Computed values

Compound & Space group & Case & Functional & Remark & Result & experiment \\
\hline
inverse Heusler Mn2CoAl & F-43m & (110) surface, 6.0 Å film & DFT (PBEsol) & doubtful & magnetization M 1.05 μB per atom & - \\
MoSeS & P-3m1 & Sb substituting for S (site 2 of 2), 1 in 12 & r2SCAN+D3(BJ) & doubtful: two programs disagree under rev-vdW-DF2 & lattice parameter c 25.43 Å & - \\
InAl2Sb3 & Imm2 & (100) surface, 6.7 Å film & DFT (PBEsol) & - & specific surface energy 0.59 J m⁻² & - \\
Sr$_2$AsF & No. 123 & neutral As vacancy (VAs), under -3% of biaxial strain in the (001) plane (on the ordered crystal's own axes), 32-atom cell & DFT (PBEsol) & - & average outward movement of the atoms coordinating the defect site 0.070 Å; largest displacement magnitude among host-lattice atoms 0.071 Å & - \\
orthorhombic SrSnO$_3$ & No. 62 & (001)-oriented surface, 11.6 Å film & DFT (PBE) & - & mean nearest-neighbor separation 2.146 Å; geometric slab thickness excluding atomic radii 10.70 Å; minimum atomic pair distance r$_{min}$ 1.970 Å & - \\
ordered Ga$_{0.5}$Al$_{0.5}$Sb & No. 160 & neutral Al-on-Ga antisite (AlGa), 28-atom cell, from the pure elements & DFT (PBE) & doubtful & defect formation enthalpy ΔH$_f$ -0.02 eV & - \\
zinc-blende BP & F-43m & - & DFT (r2SCAN) & - & cell parameter a 4.538 Å; density 2.970 g/cm³; mean nearest-neighbor separation 1.965 Å; average distance from B to its 4 nearest neighbors 1.965 Å & a = 4.538 Å (zinc blende, single crystal, 100 K, single-crystal XRD), density 2.9 g/cm³ \\
hcp Tl & - & Pb at a substitutional site (PbTl), under -1% of biaxial strain in the (0001) plane, 1 in 36 & DFT (PBE) & - & DOS within ~0.4 eV of E$_F$ 0.458 states/eV per atom & - \\
barium silver tin sulfide (BaAg$_2$SnS$_4$) & No. 23 & - & SevenNet-l3i5 (machine-learned potential) & - & average volume per atom 26.2 Å³/atom & volume 24.78 Å³/atom (diffraction) \\
hafnium tantalum carbide (HfTaC$_2$) & No. 123 & neutral C vacancy (VC) (next to 4 Hf and 2 Ta), 32-atom cell & DFT (PBEsol) & - & average outward movement of the atoms coordinating the defect site 0.076 Å; largest displacement magnitude among host-lattice atoms 0.135 Å & - \\
LaNbO4 & I41/a & (001) surface, 5.9 Å film & DFT (PBE) & - & ionization potential 6.81 eV & - \\
hafnium oxide (HfO$_2$) & No. 137 & (100)-oriented surface, 5.3 Å film & DFT-LDA & doubtful: it includes the strain energy of another functional's geometry & specific surface energy 2.14 J m⁻² & - \\
NaAgSc$_2$Te$_2$Se$_2$ & No. 123 & Ni replacing Ag (NiAg), 1 in 4 & DFT (PBE) & - & DOS within ~0.4 eV of E$_F$ 0.311 states/eV per atom; spin polarization ratio near the Fermi energy 1.59 %; total magnetic moment per cell 1.501 Bohr magnetons; largest on-site spin moment 0.843 Bohr magnetons & - \\
Ca$_2$NF & No. 166 & - & SevenNet-0 (machine-learned potential) & - & formation energy from the elements -2.06 eV/atom & - \\
ordered In$_{0.6}$Al$_{0.4}$P & No. 119 & - & DFT (PBEsol) & - & CBM effective mass 0.16 m0 & - \\
Ni$_2$AsBi & No. 187 & - & DFT (PBEsol) & - & formation energy from the elements -0.13 eV/atom & - \\